Calculated properties

Q: What does revPBE give for a free-standing 2D crystal of molybdenum diselenide?
A: The ionization potential is 5.2 eV.

Q: What does PBE0@PBE give for monoclinic N$_8$Si$_3$Zr$_3$ (Pm, No. 6)?
A: The computed band gap is 3.8 eV.

Q: What does GW (G0W0 from PBE) give for ZrTiO4 (P-4m2) (at 20 GPa)?
A: The computed band gap is 4.0 eV.
When ZrTiO4 (alloy, Pbcn) at ambient pressure is measured, the band gap is 3.65 eV (diffuse reflectance at room temperature).

Q: What does MACE-MPA-0 (machine-learned potential) give for hexagonal Cu$_4$S$_2$SeTe (P-6m2, No. 187) (remark: without LO-TO splitting)?
A: The top optical phonon is 186 cm⁻¹.

Q: What does PBE+D3(BJ) give for orthorhombic AlB$_3$N$_4$ (Imm2, No. 44) (under 2 GPa)?
A: The lattice constant a is 2.634 Å, the lattice constant b is 12.09 Å, the lattice constant c is 4.700 Å, the density is 2.562 g/cm³, the mean distance to the nearest neighbour is 1.497 Å and the shortest distance from Al to its first shell of neighbours is 1.658 Å.

Task: estimate the PET-OMat-S+D3(BJ) (machine-learned potential) result for vacancy-ordered double perovskite rubidium hafnium chloride (Fm-3m, No. 225).
Answer: lowest optical phonon at the zone centre (negative if imaginary) 22.40 cm⁻¹

Q: What does optB86b-vdW give for rhombohedral silver tantalum niobium oxide (Ag$_2$TaNbO$_6$) (R3, No. 146) ((0001)-plane biaxial strain: +4.5%) (remark: doubtful)?
A: The hole mass (harmonic mean over directions) is 2.412 m_e.

Q: What does DFT-PBE give for hexagonal BSi$_2$Ti$_6$ (P-62m, No. 189) ((0001)-plane biaxial strain: +2%)?
A: The lattice constant a is 6.924 Å, the lattice constant c is 3.263 Å, the density is 4.342 g/cm³, the mean distance to the nearest neighbour is 2.517 Å, the shortest distance from B to its first shell of neighbours is 2.323 Å and the longest distance from B to its first shell of neighbours is 2.323 Å.
As measured, unstrained BSi2Ti6 (P-62m) has a = 6.803, c = 3.337 Å (polycrystal, 295 K, X-ray diffraction).

Q: What does DFT-PBEsol give for rhombohedral iridium nickel silicide (Ir$_3$NiSi$_4$) (R3, No. 146)?
A: The energy of formation is -0.6 eV per atom.

Q: What does DFT-PBE give for AlBiFe2O6 (R3, No. 146) (P = 3 GPa) (remark: doubtful)?
A: The computed smallest direct gap is 0.714 eV.

Task: estimate the PBE+D3(BJ) result for Mo3ReS4Se4 (P-6m2, No. 187) (under biaxial strain of +1% in the (0001) plane).
Answer: net moment 0.0 μB per atom

Q: What does DFT-PBEsol give for hexagonal tantalum tungsten titanium nitride (TaWTiN$_3$) (P-6, No. 174) (with the lattice vectors of TaWMoN$_3$)?
A: The computed band gap is 0.0 eV.